First-principles data

r2SCAN run on Sr2AgP (R-3m) finished: heat of formation = -0.77 eV atom⁻¹
HSE06 run on LiCaYMoO6 (Pc) finished: calculated band gap = 3.97 eV
r2SCAN+rVV10 run on K2ZnBe2Te4 (Pnma) finished: volume per atom = 28.6 Å³/atom
r2SCAN+rVV10 run on Ba6Sc2HfNbO12Br2 (P4mm) finished: B0 = 84 GPa
the study of adsorption in HSE06 (starting from r2SCAN's structures) run on CeZnMoO6 (P21212), (001) surface, slab: large finished: HSE06 adsorption energy of OH = 2.42 eV
HSE06 run on WMoO6 (P-1) finished: calculated band gap = 3.19 eV
r2SCAN run on BeSe (P42/mnm), (100) surface finished: ionisation energy = 6.36 eV
r2SCAN run on Pd4ZnAlI (P4/mmm) finished: B0 = 79 GPa
r2SCAN run on TbB2C2 (P4/mbm) finished: volume per atom = 10.2 Å³/atom [lab value: volume = 10.29 Å³/atom (diffraction)]
r2SCAN run on Ti2CuHg (P4mm) finished: heat of formation = -0.12 eV atom⁻¹
r2SCAN run on Ca2MgIr2 (P4/mbm) finished: magnetic moment = 0.00 μB/atom
r2SCAN run on MnCoP (Pnma), (112) surface finished: surface formation energy = 1.69 J/m2